Formula; Symmetry; Case; measured; Functional; Remark; Result
Na2O; Pn-3m; -; Na2O (Fm-3m): volume 14.25 Å³/atom (diffraction); PBEsol+D3; -; average volume per atom 20.5 Å3/atom
Bi1 Sn1; Cmce, #64; -; -; WC; -; density of states within about 0.2 eV of the Fermi energy 0.557 states/eV per atom
Ag1 In1 S1 Se1; I2_12_12_1, #24; -1% biaxial strain in the (010) plane; -; DFT-PBE; -; "strain-induced change in total energy 0.719 meV/atom; average in-plane normal stress (+ tensile, − compressive) -0.409 GPa"
ordered Sn0.5Ge0.5Se0.5Te0.5; R3m, #160; +1.5% biaxial strain in the (0001) plane; -; MACE-MPA-0 (machine-learned potential); -; average volume per atom 28.7 Å3/atom
N5 Sc4 Y1; C2/m, #12; -2% biaxial strain in the (001) plane; -; PBE0; -; calculated energy gap 1.48 eV
Rb4SnO4; P-1; -; -; HSE06@PBE; -; calculated minimum direct energy gap 3.773 eV
ordered Sn0.5Ge0.25Si0.25; P-4m2, #115; +1% biaxial strain in the (001) plane; -; PBE+D3(BJ); -; softest optical mode frequency at q = 0 (negative if unstable) 53.64 cm-1
1H-CaAlSi; -; +1% biaxial strain in the (0001) plane; -; DFT-PBE; -; "density of states within about 0.2 eV of the Fermi energy 0.347 states/eV per atom; average vF 6.555 10⁵ m/s; strain-induced change in total energy 2.592 meV/atom; average in-plane normal stress (+ tensile, − compressive) 1.892 GPa"
C2 Ge1 Mn3; P6_3/mmc, #194; -; -; DFT-PBE; -; average volume per atom 10.3 Å3/atom
Al1 N2 Ti1; P4/mmm, #123; -; -; PET-OMat-S (machine-learned potential); -; average volume per atom 9.2 Å3/atom
Nb1 O6 Pb2 Zr1; P4/mmm, #123; -4.5% biaxial strain in the (001) plane; -; DFT-PBE; -; "lattice constant a 3.950 Å; length of lattice vector c 8.572 Å; mass per unit volume 8.624 g/cm^3; mean nearest-neighbour distance 2.162 Å; shortest O nearest-neighbour distance 1.975 Å; distance from O to its farthest first-shell neighbor 2.193 Å"
V2WMoTe8; Pmm2; +0.75% biaxial strain in the (010) plane; -; rev-vdW-DF2; -; "lattice constant a 3.588 Å; b 13.52 Å; length of lattice vector c 6.222 Å; mass per unit volume 7.716 g/cm^3; mean nearest-neighbour distance 2.700 Å; shortest Te nearest-neighbour distance 2.687 Å"
B1 N1; P-6m2, #187; +1% uniaxial strain along [11-20]; -; GFN1-xTB (tight binding); -; softest optical mode frequency at q = 0 (negative if unstable) 11.39 cm-1
Fe1 Mn6 Ni7; P4/mmm, #123; -; -; PW91; -; net spin moment 2.17 μB per atom
Ge2 N4 Si1; P2_1/m, #11; -2% uniaxial strain along [100]; -; DFT-PBEsol; -; average volume per atom 11.8 Å3/atom
L10 CoPt; -; -; -; DFT-PBEsol; without LO-TO splitting; top zone-centre optical mode 224 cm-1